Calculated properties

## BaRhPdSb<sub>2</sub> (P4/nmm, #129)
HSE06 results
D(E) averaged from about 0.2 eV below to about 0.2 eV above E<sub>F</sub>: 0.407 states/eV per atom

## Hf<sub>2</sub>ZrS<sub>4</sub>Se<sub>2</sub> (P3m1, #156)
CAM-B3LYP results
theoretical largest spacing between adjacent energy levels near the Fermi level: 3.869 eV
theoretical energy separation between the highest filled and lowest empty states: 3.869 eV

## CdHg<sub>3</sub>BeSTe<sub>4</sub> (Pm, #6)
r²SCAN0 results
theoretical band gap: 0.99 eV

## LiNbO3-type magnesium titanate (R3c, #161)
HSE06 results
theoretical largest spacing between adjacent energy levels near the Fermi level: 5.112 eV
theoretical energy separation between the highest filled and lowest empty states: 5.112 eV
experiment: MgTiO3 (geikielite, R-3): band gap 3.7 eV

## Zr<sub>2</sub>N<sub>2</sub>O (I4/mmm, #139)
HISS results
theoretical band gap: 3.34 eV

## SnCoGe (F-43m, #216), (110) face, 6.2 Å thick layer
r²SCAN results
surface energy per unit area: 1.02 J m⁻²

## Ni<sub>6</sub>Zn<sub>2</sub>Ge (P-62m, #189), (10-10) face, 17.6 Å thick layer
HSE06 results
work function Φ: 4.59 eV

## GeSeTe (Pmm2), sheet, 5 layers
rVV10 results
D(E) averaged from about 0.2 eV below to about 0.2 eV above E<sub>F</sub>: 0.396 states/eV per atom

## PtPdSi<sub>2</sub> (Pmc2<sub>1</sub>, #26), (010) face, 18.0 Å thick layer
r²SCAN results
avg. NN distance r<sub>NN</sub>: 2.407 Å
z<sub>max</sub> − z<sub>min</sub> of the slab's atomic positions: 16.87 Å
closest atom–atom distance: 2.370 Å

## La<sub>2</sub>Y<sub>4</sub>Sn<sub>3</sub>O<sub>2</sub> (I4/mmm, #139), (101) face, 13.7 Å thick layer
MS1 results
remark: doubtful: it includes the strain energy of another functional's geometry
surface energy per unit area: 0.94 J m⁻²

## CdAl<sub>4</sub>As<sub>4</sub>S (R3m, #160), germanium at the aluminum position (Ge<sub>Al</sub>) (site 3 of 4), substitution level 1/16
MS-B86bl results
remark: doubtful: the moment doesn't fit the electron count, so bands are partly filled on this k-mesh
theoretical largest spacing between adjacent energy levels near the Fermi level: 0.876 eV
theoretical energy separation between the highest filled and lowest empty states: 0.000 eV

## Tl<sub>4</sub>PbTe<sub>3</sub> (I4/mcm, #140)
r²SCAN results
theoretical largest spacing between adjacent energy levels near the Fermi level: 0.457 eV
theoretical energy separation between the highest filled and lowest empty states: 0.457 eV
experiment: band gap 0.19 eV (tetragonal, single crystal, ellipsometry / UV-vis diffuse reflectance)

## NbWNi<sub>2</sub>Ge<sub>2</sub> (Pmn2<sub>1</sub>, #31)
SevenNet-0 (machine-learned potential) results
formation enthalpy: -0.31 eV atom⁻¹

## Hg<sub>3</sub>STe<sub>2</sub> (Imm2, #44), (010) face, 20.1 Å thick layer
HSE06 results
valence band maximum below the vacuum level: 5.31 eV

## Ca3CrN3 (Cmcm)
TASK results
remark: doubtful: differences from other cells or methods may come from unequal k-meshes, smearings or other settings
maximum spin magnetic moment on a single atom: 1.142 μ_B

## Cu2ZnI4 (P-42m), Ga substituting for Zn, 1 in 4
HSE06 results
theoretical largest spacing between adjacent energy levels near the Fermi level: 1.297 eV
theoretical energy separation between the highest filled and lowest empty states: 0.614 eV
total magnetic moment per cell: 1 μ_B
maximum spin magnetic moment on a single atom: 0.276 μ_B
experiment: Cu2ZnI4 (I-42m): band gap 3.1 eV (film, optical absorption)

## Ba<sub>5</sub>Au<sub>2</sub>Ga (I4/mcm, #140), neutral gallium vacancy (V<sub>Ga</sub>), relative to the pure elements, supercell of 32 atoms
PBEsol results
ΔE<sub>f</sub>: 0.97 eV

## LaRhCuZn (R3m, #160), neutral rhodium on the lanthanum site (Rh<sub>La</sub>), 32-site supercell
TM results
D(E) averaged from about 0.4 eV below to about 0.4 eV above E<sub>F</sub>: 0.530 states/eV per atom

## Cu<sub>2</sub>ZnSnO<sub>4</sub> (Pmm2, #25)
r²SCAN results
D(E) averaged from about 0.4 eV below to about 0.4 eV above E<sub>F</sub>: 0.146 states/eV per atom
DOS spin polarization near E<sub>F</sub>: -0.55 %
maximum spin magnetic moment on a single atom: 0.628 μ_B

## MnAl<sub>2</sub>Si (P6<sub>3</sub>/mmc, #194), iron at the aluminum position (Fe<sub>Al</sub>), substitution level 1/16
PBEsol results
ΔE<sub>sub</sub>: 0.37 eV

## Ca<sub>2</sub>AgGa<sub>3</sub>Al<sub>4</sub> (C222, #21)
HSE03 results
D(E) averaged from about 0.4 eV below to about 0.4 eV above E<sub>F</sub>: 0.241 states/eV per atom

## Cs<sub>4</sub>CrTe<sub>4</sub> (I-42m, #121), (110) face, 21.2 Å thick layer
HSE06 results
remark: doubtful: the step to a band edge, which was taken from another method's bands, may not hold here
valence band maximum below the vacuum level: 4.05 eV

## PbBi2Po4 (R-3m), sheet, 1 layer
r²SCAN+rVV10+SOC results
remark: doubtful: it includes the strain energy of another functional's geometry
formation enthalpy: -0.03 eV atom⁻¹

## ordered Sn<sub>0.75</sub>Ge<sub>0.25</sub>O<sub>2</sub> (Immm, #71), neutral lithium in an interstitial position (Li<sub>i</sub>), 24-site supercell
r²SCAN results
greatest distance moved by any host atom: 0.219 Å

## Hf<sub>2</sub>V<sub>3</sub>Rh (R-3m, #166), zirconium at the hafnium position (Zr<sub>Hf</sub>), substitution level 1/8
r²SCAN results
ΔE<sub>sub</sub>: 0.13 eV

## SrMg<sub>2</sub>Ir<sub>4</sub>Si<sub>4</sub> (I-42m, #121)
rMS-RPBEl results
D(E) averaged from about 0.4 eV below to about 0.4 eV above E<sub>F</sub>: 0.382 states/eV per atom

## stannite Cu<sub>2</sub>HgGeS<sub>4</sub>, bromine at the sulfur position (Br<sub>S</sub>), substitution level 1/16
r²SCAN results
unit-cell edge length a: 5.524 Å
c lattice constant: 10.69 Å
mean dopant-site bond length (CN = 4): 2.699 Å
relative change in volume per atom: 2.498 %

## V<sub>12</sub>Al<sub>3</sub>Ge (Pmmm, #47)
PBEsol results
D(E) averaged from about 0.4 eV below to about 0.4 eV above E<sub>F</sub>: 1.344 states/eV per atom

## Cd2ZnTe3 (Cc)
r²SCAN results
formation enthalpy: -0.56 eV atom⁻¹

## LaPt4Zn6 (P-6m2)
r²SCAN results
unit-cell edge length a: 7.299 Å
c lattice constant: 4.038 Å

## Zr3MoRu2Si3 (Cm), Nb substituting for Zr (site 1 of 2), 1 in 9
HSEsol results
D(E) averaged from about 0.4 eV below to about 0.4 eV above E<sub>F</sub>: 0.258 states/eV per atom

## ordered IrIn<sub>0.5</sub>Ga<sub>0.5</sub> (P4/mmm, #123)
PBEsol results
elastic stiffness constant C<sub>13</sub>: 180.4 GPa
elastic stiffness constant C<sub>33</sub>: 287.0 GPa
elastic stiffness constant C<sub>44</sub>: 79.93 GPa
isotropic Poisson ratio (VRH): 0.338
isotropic aggregate V<sub>P</sub>: 4.562 km/s
isotropic aggregate V<sub>S</sub>: 2.257 km/s